Computed values

[HISS] K2ZrF6 (space group C2/c), (110) facet, film 11.3 angstroms in thickness: calculated lowest direct bandgap = 9.052 eV
[r²SCAN] zinc-blende BP (space group F-43m), chromium on the boron site (CrB), on 1 of 27 sublattice sites: energy of substitution = 3.80 eV
[LDA] Ag2HgGeSe3Te (space group Cm), (010) facet, film 4.2 angstroms in thickness: E_vac − E_CBM = 4.23 eV
[r²SCAN] CuAl7 (space group Fm-3m), neutral aluminum vacancy (VAl) (next to 10 Al and 2 Cu), 64 atoms/cell: avg. 1NN radial relaxation around the defect (+ outward, − inward) = -0.036 angstrom, maximum atomic displacement in the host lattice = 0.083 angstrom
[r²SCAN] La2NiO4 (space group Cmce): D(E) averaged from about 0.4 eV below to about 0.4 eV above EF = 0.215 states/eV per atom, degree of spin polarisation around EF = -66.99 %, maximum atom-resolved spin moment = 1.497 Bohr magnetons; vs observed: ordered moment = 1.7 μB (for Ni, roughly, by neutron diffraction)
[HSE06] Sc2Cu3Ga (space group R-3m), Al substituting for Ga, 1 in 4: energy of substitution = 0.01 eV
[SCAN] GaSi2GeC3N (space group Pm) (remark: doubtful: it includes the strain energy of another functional's geometry): heat of formation = -0.21 eV/atom
[r2SCAN+D3(BJ)] PtNb2Se6 (space group C2/m), neutral Se vacancy (site 3 of 3), 27-atom cell: D(E) averaged from about 0.4 eV below to about 0.4 eV above EF = 0.302 states/eV per atom